Simulation summary

crystal; symmetry; case; theory; remark; result; experiment
BaSrCa2O2Se2; P3m1; -; PBEsol; -; CBM effective mass 0.33 m0; -
Al3 Pt1 Rh2; P4/mmm; -; LAK; -; ΔEf -1.05 eV per atom; -
Al2 Na2 S3 Se1; P1; -; r²SCAN; -; cell volume per atom 22.9 Å³ per atom; -
S1 Ti1; P-6m2; -; HSE06; -; theoretical VBM–CBM gap 0.00 eV; -
Co2FeAl; Fm-3m; -3.6% uniaxial strain along [001]; MVS; -; "density of states N(E) averaged over approximately EF ± 0.2 eV 0.480 states/eV per atom; mean magnitude of the group velocity on the Fermi surface 4.491 10⁵ m/s; DOS spin polarization near EF -30.83 %; maximum local spin moment 2.969 Bohr magnetons"; CoFe0.5Al0.5 (Pm-3m): ordered moment 2.68 μB (film, 10 nm, for Fe, 300 K, XMCD sum rules)
O4 Tl3 V1; Imm2; uniaxial [100] strain of +1.5%, laterally clamped; MACE-MPA-0 (machine-learned potential); -; "E_strained − E_unstrained 0.845 meV per atom; σ (uniaxial, tension positive) 0.811 GPa"; -
Cu1 La1 Zn2; R3m; -; HSE12s; -; theoretical VBM–CBM gap 0.00 eV; -
Al1 As1 Ga1 Sb1; Pmm2; -1.6% (001) biaxial strain; PBEsol; -; "E_strained − E_unstrained 4.063 meV per atom; average of the two in-plane principal stresses (tension taken as positive) -1.601 GPa"; -
SbBiTeSe2; Cm; -; LDA; -; cell volume per atom 28.6 Å³ per atom; -
Br4 I2 In1 Mg1 Tl1; C2; using the TlCdInI2Br4 cell parameters; DD-PBE0+SOC; -; theoretical VBM–CBM gap 3.61 eV; -
zincblende AlP; F-43m; (110)-plane biaxial strain: +1%, cell clamped out of plane; GFN1-xTB (tight binding); -; "E_strained − E_unstrained 2.160 meV per atom; average of the two in-plane principal stresses (tension taken as positive) 1.568 GPa"; -
CdPb2I6; C2/m; on the lattice of MgPb2I6; rVV10; -; theoretical min. direct gap 2.244 eV; -
As3 Ga5 In1 Sb3; P3m1; -; PET-MAD-S 1.6 (machine-learned potential); without LO-TO splitting; highest phonon wavenumber at q = 0 (without LO–TO splitting) 261 cm⁻¹; -
AlTe; Fm-3m; -0.75% uniaxial strain along [001]; vdW-DF-C09; -; theoretical VBM–CBM gap 0.00 eV; -
O4 Rb2 Sb1 Tl1; Imm2; using the Rb2TlPO4 cell parameters; PBEsol; without LO-TO splitting; highest phonon wavenumber at q = 0 (without LO–TO splitting) 774 cm⁻¹; -
NbRu2Ge; Fm-3m; on the lattice of HfRu2Ge; r²SCAN; -; "mean nearest-neighbour distance 2.691 angstrom; average nearest-neighbor distance at the 8-coordinate Nb site 2.691 angstrom"; -
Cu1 Sn1 Sr1; P63/mmc; -; HSE06; -; wavenumber of the lowest-lying optical phonon at the Brillouin zone centre (negative if imaginary) 54.54 cm⁻¹; -
MgCd4Hg3Se8; P3m1; on the lattice of MgCd4Hg3S8; LDA; -; theoretical VBM–CBM gap 0.00 eV; -
Ag1 La1 Sn1; P63/mmc; using the MgLaSn cell parameters; r²SCAN; -; "density of states N(E) averaged over approximately EF ± 0.2 eV 0.367 states/eV per atom; directionally averaged bare plasma frequency 2.413 eV; basal-plane Drude plasma energy ħω_p 2.659 eV; c-axis unscreened plasma energy 1.826 eV; (ρλ)_avg over directions 39.72 10⁻¹⁶ Ω m²; ρλ perpendicular to the c-axis 35.19 10⁻¹⁶ Ω m²"; -
La2O2Se; I4/mmm; +1% biaxial strain in the (001) plane; PBEsol; -; "wavenumber of the lowest-lying optical phonon at the Brillouin zone centre (negative if imaginary) 69.62 cm⁻¹; mean κ_lat (T = 300 K) 7.393 W m-1 K-1; basal-plane (⊥ c) lattice thermal conductivity at room temperature 9.208 W m-1 K-1; c-axis phonon thermal conductivity κph at room temperature 3.762 W m-1 K-1; orientation-averaged phonon thermal conductivity at room temperature for isotopically pure material 7.524 W m-1 K-1"; -
As1 Ba1 Br1 Mg1; P4/nmm; +1% (110) biaxial strain; PBEsol; -; static dielectric constant ε0 18.4; -
Co1 Nb2 Si2; Immm; -; HSE06; -; wavenumber of the lowest-lying optical phonon at the Brillouin zone centre (negative if imaginary) 122.4 cm⁻¹; -
Cu4 Fe2 Ge1 S8 Si1; Pm; -; PBEsol; -; wavenumber of the lowest-lying optical phonon at the Brillouin zone centre (negative if imaginary) 62.46 cm⁻¹; -
WC-type RuB; -; -; optB88-vdW; -; "density of states N(E) averaged over approximately EF ± 0.2 eV 0.293 states/eV per atom; mean magnitude of the group velocity on the Fermi surface 6.361 10⁵ m/s"; -